Simulation summary

## Zr3As (P6_3/mmc, no. 194)
PET-OMAD-S (machine-learned potential) results
ΔEf: -0.5 eV atom⁻¹

## rock-salt tin telluride, ε_biax = +1.5% in the (001) plane
DFT (PBEsol) results
V/N: 32 Å3/atom
experiment: unstrained SnTe (Fm-3m): volume = 31.55 Å³/atom (diffraction)

## BiScSeTe2, free-standing 2D crystal, +1.2% uniaxial strain along the shortest lattice vector
DFT (PBEsol) results
strain energy: 0.713 meV atom⁻¹
uniaxial membrane stress (negative in compression): 0.759 N/m

## ZnTiMoO6 (Cm)
RPBE results
ΔEf: -2.2 eV atom⁻¹

## VFe2Al (Fm-3m, no. 225), -3% [001] uniaxial strain
PET-OMat-S (machine-learned potential) results
V/N: 11 Å3/atom

## MgCuO2 (P-6m2)
DFT (PBEsol) results
lowest optical-branch frequency at the BZ center (negative for an imaginary mode): 214.4 cm^-1

## ZnCd2WN4 (Pc), -0.75% biaxial strain in the (001) plane
DFT (PBEsol) results
hole conductivity effective mass (directional harmonic mean): 1.275 m₀
strain energy: 0.983 meV atom⁻¹
average of the two in-plane principal stresses (tension taken as positive): -1.407 GPa

## PtPd4 (R-3m, no. 166), +1% [0001] uniaxial strain
EAM (force field) results
V/N: 15 Å3/atom